Computed values

Within HSE06+D3(BJ), S2Se2SiSn in C2/m, No. 12 is found to have a calculated Eg^dir of 1.554 eV. Within DFT (PBEsol), Ge3SeSn2Te4 in Imm2, No. 44 ((001) biaxial strain, ε = +1%) is found to have a total energy per atom referenced to zero strain of 1.697 meV atom⁻¹ and an average in-plane normal stress (+ tensile, − compressive) of 1.064 GPa. lithium chromium oxide (LiCrO2) in C2/m, No. 12 ((001) biaxial strain, ε = -0.75%) was studied in rigid-ion Morse (force field) (remark: doubtful: it relaxed to a cell whose proportions differ from the given one's by over 8%), where its total energy per atom referenced to zero strain equals 1.285 meV atom⁻¹ and its average in-plane normal stress (+ tensile, − compressive) equals -3.156 GPa. Au4In3Sn3Sb2 in R3m (+1% biaxial strain in the (0001) plane) was studied in DFT (PBEsol), where its density of states within about 0.4 eV of the Fermi energy equals 0.433 states/eV per atom, its total energy per atom referenced to zero strain equals 0.483 meV atom⁻¹ and its average in-plane normal stress (+ tensile, − compressive) equals 0.231 GPa. CoCrO6Tl in P312, No. 149 (keeping the TlIrCrO6 lattice) was studied in r2SCAN meta-GGA (remark: doubtful: the cells may be in different spin or electronic states, so their differences needn't come from the stated change), where its ⟨dNN⟩ equals 1.924 Å. Al2Fe5V in R-3m, No. 166 was studied in DFT (PBEsol) (remark: doubtful: a reported test of magnetic order or of stability may not show what is said of it), where its maximum site-projected spin moment equals 2.356 Bohr magnetons. Within DFT (PBEsol), V7Rh in I4/mmm (-2% biaxial strain in the (001) plane) is found to have a volume per atom of 12.6 Å^3/atom. Within HSE06@PBE, Al8As3PSb4 in C2, No. 5 ([010] axis strained uniaxially by -1.5%) is found to have a calculated Eg of 1.68 eV. Within optB88-vdW, C7H5Br2NO2 in P-1, No. 2 (uniaxial [001] strain of -3%, laterally clamped) is found to have a direction-averaged hole mass mh (harmonic mean) of 2.671 m_0. Within DFT (PBEsol), cobalt niobate (CoNb2O6) in P42/mnm, No. 136 is found to have a wavenumber of the lowest-lying optical phonon at the Brillouin zone centre (negative if imaginary) of -62.83 cm⁻¹. MnNa2O6Te in R3, No. 146 (FM state) was studied in M08-HX, where its calculated Eg equals 6.99 eV. CdPbS3SeSn2 in Cm, No. 8 was studied in r2SCAN meta-GGA, where its direction-averaged hole mass mh (harmonic mean) equals 0.214 m_0. Within DFT (PBEsol), Au2In2Sb in P-3m1, No. 164 ((0001) biaxial strain, ε = +1%) (remark: doubtful) is found to have a density of states within about 0.2 eV of the Fermi energy of 0.406 states/eV per atom. TaP in I41md (+2% uniaxial strain along [001]) was studied in HSE06 hybrid DFT, where its calculated Eg equals 0.00 eV. In the lab, unstrained TaP (I41md) shows a band gap of 0 eV (metallic, no gap). Within HSE06 hybrid DFT, AlPt3 in Pm-3m, No. 221 ((111) biaxial strain, ε = -2%) is found to have a calculated Eg of 0.00 eV. Within SevenNet-l3i5 (machine-learned potential), AgGeRh2 in Pm-3m, No. 221 is found to have a highest zone-center phonon frequency of the computed cell of 265.7 cm⁻¹ and a ΔE vs. Fm-3m order of -24.30 meV atom⁻¹.